{"formula": "ZnRuPt₃", "sg": "P2/m, #10", "case": "(1+1) SL", "xc": "DFT-r2SCAN", "cell volume per atom [Å^3/atom]": 14.7}
{"formula": "Zn₄S₂TeSe", "sg": "I-4, #82", "case": "(1+1) SL", "xc": "DFT-PBEsol", "cell volume per atom [Å^3/atom]": 21.9}
{"formula": "PdGa", "sg": "Pm-3m", "expt.": "PdGa (P213): volume = 14.68 Å³/atom (295 K, diffraction)", "xc": "rev-vdW-DF2", "cell volume per atom [Å^3/atom]": 15.0}
{"formula": "Zr₂Fe", "sg": "I4/mmm, #139", "expt.": "Zr2Fe (I4/mcm): volume = 19.01 Å³/atom (diffraction)", "xc": "MACE-MPA-0 (machine-learned potential)", "cell volume per atom [Å^3/atom]": 18.3}
{"formula": "Cr₂Co", "sg": "Fd-3m, #227", "xc": "DFT-HSE06", "cell volume per atom [Å^3/atom]": 11.0}
{"formula": "AlGaTeSSe", "sg": "Cc, #9", "case": "(1+1) SL", "xc": "DFT-PBEsol", "cell volume per atom [Å^3/atom]": 28.0}
{"formula": "Nb₂Pd₃Pt₃", "sg": "Pmmn, #59", "case": "(2+2) SL", "xc": "DFT-PBEsol", "cell volume per atom [Å^3/atom]": 15.2}
{"formula": "Au₄TiCu", "sg": "Amm2, #38", "case": "(1+1) SL", "xc": "DFT-PBEsol", "cell volume per atom [Å^3/atom]": 15.9}
{"formula": "LiMgIr4Sn4", "sg": "P21/m", "case": "2 + 2 superlattice", "xc": "DFT-r2SCAN", "cell volume per atom [Å^3/atom]": 18.5}
{"formula": "Nb2Co2In", "sg": "P4/mbm", "xc": "DFT-PBEsol", "cell volume per atom [Å^3/atom]": 14.9}
{"formula": "tungsten diboride", "sg": "R-3m, #166", "expt.": "WB2 (P6/mmm): volume = 8.03 Å³/atom (diffraction)", "xc": "r2SCAN+SOC", "cell volume per atom [Å^3/atom]": 9.5}
{"formula": "YLuNi₄Sb₂", "sg": "P-6m2, #187", "case": "(1+1) SL", "xc": "PET-OMat-S (machine-learned potential)", "cell volume per atom [Å^3/atom]": 17.3}
{"formula": "Nb₅Ag", "sg": "Cmmm, #65", "xc": "PET-MAD-S 1.6 (machine-learned potential)", "cell volume per atom [Å^3/atom]": 17.9}
{"formula": "Sr₆SnSiO₂", "sg": "P4/mmm, #123", "case": "(1+1) SL", "xc": "DFT-r2SCAN", "cell volume per atom [Å^3/atom]": 26.4}
{"formula": "HfZrTi₂Te₈", "sg": "P2₁/m, #11", "case": "(2+2) SL", "xc": "rev-vdW-DF2", "cell volume per atom [Å^3/atom]": 28.1}
{"formula": "Rh₆IrPt", "sg": "P4/mmm, #123", "case": "(1+1) SL", "xc": "DFT-r2SCAN", "cell volume per atom [Å^3/atom]": 14.0}
{"formula": "ZnSnAsP", "sg": "I2₁2₁2₁, #24", "case": "(1+1) SL", "xc": "DFT-HSE06", "cell volume per atom [Å^3/atom]": 24.0}
{"formula": "ordered Sn₀.₂₅Si₀.₇₅", "sg": "I-42d, #122", "xc": "PET-MAD-S 1.6 (machine-learned potential)", "cell volume per atom [Å^3/atom]": 23.4}
{"formula": "Sr₃Zn", "sg": "P4/mmm, #123", "xc": "DFT-r2SCAN", "cell volume per atom [Å^3/atom]": 41.8}
{"formula": "Cr3Si-type Nb₃Rh", "expt.": "volume = 16.73 Å³/atom (diffraction)", "xc": "DFT-r2SCAN", "cell volume per atom [Å^3/atom]": 17.1}
{"formula": "ordered InAs₀.₅P₀.₅", "sg": "P4/mmm, #123", "case": "(1+1) SL", "xc": "SOGGA", "cell volume per atom [Å^3/atom]": 21.2}
{"formula": "nickel digermanide", "sg": "Fm-3m, #225", "xc": "DFT-HSE06", "cell volume per atom [Å^3/atom]": 15.3}
{"formula": "Fe₂Ni₅Pd₅", "sg": "Pmmm, #47", "case": "(1+1) SL", "xc": "PET-OMat-S (machine-learned potential)", "cell volume per atom [Å^3/atom]": 13.0}
{"formula": "VMoGe4", "sg": "Cmme", "case": "2 + 2 superlattice", "xc": "DFT-r2SCAN", "cell volume per atom [Å^3/atom]": 14.8}